Calculated properties

| compound | space group | experiment | theory | remark | heat of formation [eV atom⁻¹] |
|---|---|---|---|---|---|
| Al5 As2 N2 Sb1 | R3m | - | optB86b-vdW | doubtful: it includes the strain energy of another functional's geometry | -0.37 |
| As1 Ba2 Cl1 | R-3m | - | PET-OMAD-S (machine-learned potential) | - | -1.70 |
| Hf2 Mn1 W3 | R-3m | - | r2SCAN | - | -0.09 |
| Mg1 S3 Te1 Zn3 | Pmn21 | - | MACE-MPA-0 (machine-learned potential) | - | -0.84 |
| P4 S1 Se1 | P-1 | - | LDA | - | -0.08 |
| Al2 Se1 Y2 | R-3m | - | BLYP | doubtful: it includes the strain energy of another functional's geometry | -1.06 |
| L21 FeCo2Ga | - | formation enthalpy = -103 kJ/mol (give or take 0.027, at 298 K, by direct synthesis calorimetry) | PBEsol | - | -0.24 |
| InGaAlPTe3 | Cm | - | PBEsol+D3(BJ) | doubtful: it includes the strain energy of another functional's geometry | -0.22 |
| Pb2 Pd1 Pt2 | R-3m | - | LDA | doubtful: it includes the strain energy of another functional's geometry | -0.11 |
| Ba3 N1 Pt1 | Pm-3m | - | PBEsol | - | -0.38 |
| Mg2Pd | I4/mmm | - | PBEsol | - | -0.50 |
| I6 In2 Rb1 Sc1 | R3 | - | PET-MAD-S 1.6 (machine-learned potential) | - | -1.24 |
| Ir1 Mo1 Pt1 Ta1 | Pmmm | - | r2SCAN | - | -0.55 |
| Al1 Ga3 N2 Sb2 | Cm | - | r2SCAN | - | -0.31 |
| YMoB4 | P6/mmm | - | PET-OMat-S (machine-learned potential) | - | -0.50 |
| Pt2CuIn | Fm-3m | - | SCAN+rVV10 | - | -0.34 |
| Cs3 H4 K1 | Cmmm | - | r²SCAN+D3(BJ) | - | -0.28 |
| Cd2 Hg1 S1 Te2 | I-4m2 | - | PET-OMAD-S+D3(BJ) (machine-learned potential) | - | -0.30 |
| As2 Bi1 P1 S6 | Pm | - | PET-MAD-S 1.6+D3(BJ) (machine-learned potential) | - | -0.24 |
| Al4 As3 Ga1 P2 | I-4m2 | - | LDA | - | -0.51 |
| YZr2Rh2Pt | I4/mmm | - | PBEsol | - | -0.86 |
| Cs2KRbPt2C4 | Cm | - | PET-OMat-S (machine-learned potential) | - | -0.13 |
| Co1 O2 Sn1 | P63/mmc | - | PBEsol | - | -0.94 |
| ZrNb3C3 | R3m | - | r²SCAN+SOC | - | -0.66 |